First-principles data

Formula & Space group & System & Functional & Atomic volume [Å³/atom] & measured \\
\hline
Ba2LaTaO6 & C2/m & - & PET-MAD-S 1.6 (machine-learned potential) & 16.2 & - \\
RhCo4 & I4/m & - & HSE03 & 12.1 & - \\
GaAl2N3 & Immm & external pressure of 2 GPa & DFT-r2SCAN & 8.6 & - \\
Hf3TiCN3 & Immm & - & DFT-PBEsol & 11.1 & - \\
Ba4Cu2Sb3P & Cm & - & DFT-PBEsol & 31.6 & - \\
RbClF & I4/mmm & - & DFT-HSE06 & 25.7 & - \\
SrPtGe3 & Fmm2 & - & DFT-r2SCAN & 20.6 & - \\
A15 Nb3Pt & Pm-3n & - & PET-OMAD-S (machine-learned potential) & 16.9 & volume 17.13 Å³/atom (diffraction) \\